{"formula": "Si₅Ta₄V₂", "sg": "#15", "case": "Sb_Si defect (next to 3 Si, 5 Ta and 2 V), on 1 of 20 sublattice sites", "xc": "LDA", "DOS within ~0.4 eV of E_F [states/eV per atom]": 0.572}
{"formula": "Cd₅S₅TeZn", "sg": "#156", "case": "neutral V_S defect (site 2 of 5), relative to the pure elements, supercell of 36 atoms", "xc": "HSE06", "remark": "doubtful: it includes the strain energy of another functional's geometry", "formation energy [eV]": 3.13}
{"formula": "BrH₂Lu", "case": "neutral V_Lu defect in a sheet, relative to the pure elements, supercell of 32 atoms", "xc": "PBEsol", "formation energy [eV]": 6.15}
{"formula": "SSb₂SeTe", "sg": "#12", "case": "free-standing 2D crystal, layer count 2", "xc": "TM", "valence band maximum below the vacuum level [eV]": 4.91}
{"formula": "Ag₆AuZn₂", "sg": "#12", "case": "(001)-oriented surface, 9.5 Å thin film", "xc": "vdW-DF2", "DOS within ~0.2 eV of E_F [states/eV per atom]": 0.277}
{"formula": "Pd₂Te", "sg": "#139", "case": "(001)-oriented surface, 16.5 Å thin film", "xc": "r2SCAN+rVV10", "DOS within ~0.2 eV of E_F [states/eV per atom]": 0.529}
{"formula": "Cu₂P₂U", "sg": "#164", "case": "(112̄0)-oriented surface, 3.8 Å thin film", "xc": "r2SCAN", "remark": "doubtful: it includes the strain energy of another functional's geometry", "E_surf [J m-2]": 1.18}
{"formula": "ordered Sb₂S₀.₅Te₂.₅", "sg": "#12", "case": "free-standing 2D crystal, 1L nanosheet", "xc": "PBEsol+D3(BJ)", "valence band maximum below the vacuum level [eV]": 4.72}
{"formula": "α-Ge₃N₄", "case": "Ge-site vanadium (site 2 of 2), on 1 of 12 sublattice sites", "xc": "r2SCAN", "energy of substitution [eV]": -1.18}
{"formula": "Mg2Al2Se5", "sg": "P-3m1", "xc": "HSE06+D3", "cell parameter a [Å]": 3.860, "unit-cell parameter c [Å]": 16.13, "D_calc [g/cm^3]": 3.969, "mean NN distance [Å]": 2.451, "average spacing between adjacent layers [Å]": 16.13, "expt.": "a = 3.88 Å"}
{"formula": "F₅PdPt", "sg": "#15", "xc": "r2SCAN", "cell parameter a [Å]": 7.779, "b lattice parameter [Å]": 11.64, "unit-cell parameter c [Å]": 5.446}
{"formula": "CoTa", "sg": "#63", "case": "(110)-oriented surface, 12.7 Å thin film", "xc": "HISS", "remark": "doubtful: it includes the strain energy of another functional's geometry", "E_surf [J m-2]": 3.02}
{"formula": "Mn4CuS8", "sg": "F-43m", "xc": "PBEsol+DMFT", "remark": "not the ground state", "largest paramagnetic-state d-shell local moment at long times [Bohr magnetons]": 3.015, "maximum equal-time d-shell moment [Bohr magnetons]": 3.279}
{"formula": "SrMnF5", "sg": "C2/c", "case": "Cd substituting for Mn, 1 in 4", "xc": "LDA", "remark": "not the ground state", "total spin moment m_s of the cell [Bohr magnetons]": 11, "largest local magnetic moment (spin contribution) [Bohr magnetons]": 3.287}
{"formula": "Al₃Y₂Zn", "sg": "#69", "xc": "PBEsol", "DOS within ~0.4 eV of E_F [states/eV per atom]": 0.519}
{"formula": "B₂O₅SrZn", "sg": "#5", "case": "neutral Bᵢ defect, relative to the pure elements, supercell of 27 atoms", "xc": "HSE06", "remark": "doubtful: it includes the strain energy of another functional's geometry", "formation energy [eV]": 3.42}
{"formula": "CrPt", "sg": "#123", "xc": "PBEsol+DMFT", "remark": "not the ground state", "largest paramagnetic-state d-shell local moment at long times [Bohr magnetons]": 1.530, "maximum equal-time d-shell moment [Bohr magnetons]": 2.554}
{"formula": "Cl₄GeMn", "sg": "#12", "case": "free-standing 2D crystal, layer count 2", "xc": "rVV10", "largest local magnetic moment (spin contribution) [Bohr magnetons]": 4.484}
{"formula": "Mg₄ScZn₅", "sg": "#123", "case": "neutral V_Zn defect (site 2 of 3), relative to the pure elements, supercell of 40 atoms", "xc": "PBEsol", "formation energy [eV]": 1.07}
{"formula": "AgGeAsO5", "sg": "C2/c", "case": "neutral O vacancy (site 2 of 3), 32-atom cell, from the pure elements", "xc": "LDA", "remark": "doubtful: it includes the strain energy of another functional's geometry", "formation energy [eV]": 2.00}
{"formula": "H₂Hf₂Pd", "sg": "#139", "case": "neutral V_Pd defect, supercell of 25 atoms", "xc": "r2SCAN", "DOS within ~0.4 eV of E_F [states/eV per atom]": 0.546}
{"formula": "Ge₃O₄", "sg": "#55", "xc": "MACE-MPA-0 (machine-learned potential)", "remark": "doubtful: it relaxed to a cell whose proportions differ from the given one's by over 8%", "atomic volume [Å³ per atom]": 13.7}
{"formula": "GeO₄Sr₂", "sg": "#14", "case": "S_O defect (site 1 of 4), on 1 of 16 sublattice sites", "xc": "r2SCAN", "energy of substitution [eV]": 2.70}
{"formula": "Mg3Cd2ZnTe6", "sg": "P-4m2", "case": "As substituting for Te (site 2 of 3), 1 in 24", "xc": "PBEsol", "remark": "doubtful", "total spin moment m_s of the cell [Bohr magnetons]": 0.290, "largest local magnetic moment (spin contribution) [Bohr magnetons]": 0.081}
{"formula": "MgAu2Ga", "sg": "P63/mmc", "case": "(10-10) surface, 7.6 Å film", "xc": "r2SCAN", "remark": "doubtful", "DOS within ~0.2 eV of E_F [states/eV per atom]": 0.331}
{"formula": "ordered PbSe₀.₂₅Te₀.₇₅", "sg": "#47", "case": "Sb_Pb defect (site 2 of 3), on 1 of 16 sublattice sites", "xc": "r2SCAN+SOC", "computed energy separation between the highest filled and lowest empty states [eV]": 0.000}
{"formula": "RuS", "sg": "P4/nmm", "case": "sheet, 4 layers", "xc": "vdW-DF2", "DOS within ~0.2 eV of E_F [states/eV per atom]": 0.335}
{"formula": "Au₄Ge₃Sr₂Zn", "sg": "#115", "xc": "HSE06", "DOS within ~0.4 eV of E_F [states/eV per atom]": 0.344}
{"formula": "Mo₆Nb₂W", "sg": "#12", "case": "(100)-oriented surface, 12.1 Å thin film", "xc": "r2SCAN+SOC", "WF [eV]": 3.91}
{"formula": "GePdTe", "sg": "#198", "case": "neutral Pd_Te defect, relative to the pure elements, supercell of 24 atoms", "xc": "rev-vdW-DF2", "remark": "doubtful: it includes the strain energy of another functional's geometry", "formation energy [eV]": 1.21}
{"formula": "Ag₂SiSnTe₄", "sg": "#42", "case": "neutral V_Ag defect, supercell of 32 atoms", "xc": "LDA", "computed width of the largest electronic gap close to E_F [eV]": 0.203, "computed energy separation between the highest filled and lowest empty states [eV]": 0.000}
{"formula": "ClNaO₃", "sg": "#198", "case": "Sr_Na defect, on 1 of 8 sublattice sites", "xc": "r2SCAN+D4", "total spin moment m_s of the cell [Bohr magnetons]": 1, "largest local magnetic moment (spin contribution) [Bohr magnetons]": 0.076}